triclinic HfTi₂Si₃O₁₂ [P1, no. 1] by MACE-MPA-0 (machine-learned potential) → atomic volume 17.0 Å³/atom
HgInAlTe4 [I-4], neutral Te-on-In antisite, 35-atom cell by PBE+D3 → total spin moment per cell 0.958 μ_B, maximum atom-resolved spin moment 0.154 μ_B
monoclinic Sc₄AlInN₆ [C2, no. 5] by HSEsol → calculated electronic band gap 2.18 eV
monoclinic NiPt₃Ge₂Si₂ [Pm, no. 6] by PET-OMat-S (machine-learned potential) → atomic volume 15.3 Å³/atom
(100) t-HfO₂ surface, 14.1 Å film by HSE06@PBE → calculated min. direct gap 5.431 eV; vs observed: bulk HfO2 (monoclinic, P21/c): smallest direct gap = 5.61 eV (powder, 300 K, diffuse reflectance)
orthorhombic TiSiO₄ [Cmmm, no. 65] by rigid-ion Morse (force field) (remark: without LO-TO splitting) → highest optical phonon frequency at Γ 953 cm-1
(001) cubic Cu surface [Fm3̄m, no. 225], 10.9 Å film by DFT (PBE) → electronic density of states near the Fermi level (within about 0.2 eV) 0.304 states/eV per atom
LaSO [Cmce], (110) surface, 10.7 Å film by DFT (PBEsol) → surface energy γ 0.97 J/m²
tetragonal MnFeAl₂ [P4/mmm, no. 123] by DFT (PBEsol) → net magnetization 0.63 μB/atom; vs observed: MnFeAl2 (alloy, Pm-3m): saturation moment per atom = 0.4725 μB (5 K, vibrating sample magnetometry)
monoclinic TiGe₂O₆ [C2, no. 5] by DFT (PBEsol) → bulk modulus 28 GPa
monoclinic In₂Ga₄AsN₅ [Cm, no. 8] by PET-OMat-S (machine-learned potential) → ΔHf -0.15 eV/atom
cubic Ga₄SbAs₃ [P4̄3m, no. 215] by DFT-LDA → max. Γ phonon freq. (computed cell) 258.5 cm-1, alloy formation enthalpy from the F4̄3m parent compounds GaSb and GaAs 24.98 meV per atom